Calculated properties

delafossite AlCuO<sub>2</sub> in R-3m, no. 166 was studied in DFT-HSE06, where its HSE06 frequency of the strongest IR mode equals 495 cm⁻¹, its HSE06 I<sub>IR</sub> of the most intense line equals 1637 km/mol per formula unit, its summed intensity of all IR-active modes per unit volume with the HSE06 hybrid functional equals 63.85 km/mol per Å³, its HSE06 IR intensity ratio I<sub>max</sub>/ΣI equals 64 % and its highest Γ-point phonon frequency without LO–TO splitting (HSE06) equals 773 cm⁻¹. Experiment gives it a highest zone-centre phonon of 767 cm⁻¹ (delafossite, powder, Raman spectroscopy).
CuCl2 in Pnnm was studied in HSE06+D3, where its HSE06 frequency of the strongest IR mode equals 295 cm⁻¹, its HSE06 I<sub>IR</sub> of the most intense line equals 189 km/mol per formula unit, its summed intensity of all IR-active modes per unit volume with the HSE06 hybrid functional equals 5.01 km/mol per Å³, its HSE06 IR intensity ratio I<sub>max</sub>/ΣI equals 59 % and its highest Γ-point phonon frequency without LO–TO splitting (HSE06) equals 329 cm⁻¹.
Within DFT-HSE06, AlScO<sub>3</sub> in C2/m, no. 12 (remark: with a line 90% as strong at 646 cm⁻¹) is found to have a HSE06 frequency of the strongest IR mode of 453 cm⁻¹.
delafossite GaCuO<sub>2</sub> in R-3m, no. 166 was studied in DFT-HSE06, where its HSE06 frequency of the strongest IR mode equals 379 cm⁻¹, its HSE06 I<sub>IR</sub> of the most intense line equals 1386 km/mol per formula unit, its summed intensity of all IR-active modes per unit volume with the HSE06 hybrid functional equals 47.57 km/mol per Å³, its HSE06 IR intensity ratio I<sub>max</sub>/ΣI equals 66 % and its highest Γ-point phonon frequency without LO–TO splitting (HSE06) equals 729 cm⁻¹. As measured, it has a highest zone-centre phonon of 729 cm⁻¹ (rhombohedral delafossite, Raman spectroscopy).
Within DFT-HSE06, Ir<sub>2</sub>Ba<sub>2</sub>LiKO<sub>9</sub> in P6<sub>3</sub>/mmc, no. 194 is found to have a HSE06 frequency of the strongest IR mode of 721 cm⁻¹, a HSE06 I<sub>IR</sub> of the most intense line of 1910 km/mol per formula unit, a summed intensity of all IR-active modes per unit volume with the HSE06 hybrid functional of 46.51 km/mol per Å³, a HSE06 IR intensity ratio I<sub>max</sub>/ΣI of 20 % and a highest Γ-point phonon frequency without LO–TO splitting (HSE06) of 807 cm⁻¹.
Within DFT-HSE06, delafossite LaCuO2 in R-3m is found to have a HSE06 frequency of the strongest IR mode of 279 cm⁻¹, a HSE06 I<sub>IR</sub> of the most intense line of 1276 km/mol per formula unit, a summed intensity of all IR-active modes per unit volume with the HSE06 hybrid functional of 29.83 km/mol per Å³, a HSE06 IR intensity ratio I<sub>max</sub>/ΣI of 59 % and a highest Γ-point phonon frequency without LO–TO splitting (HSE06) of 643 cm⁻¹. Measurements on it find a highest zone-centre phonon of 652 cm⁻¹ (3-layer polytype, powder, Raman).
Within DFT-HSE06, delafossite ScCuO<sub>2</sub> in R-3m, no. 166 is found to have a HSE06 frequency of the strongest IR mode of 352 cm⁻¹, a HSE06 I<sub>IR</sub> of the most intense line of 2005 km/mol per formula unit, a summed intensity of all IR-active modes per unit volume with the HSE06 hybrid functional of 56.01 km/mol per Å³, a HSE06 IR intensity ratio I<sub>max</sub>/ΣI of 70 % and a highest Γ-point phonon frequency without LO–TO splitting (HSE06) of 701 cm⁻¹.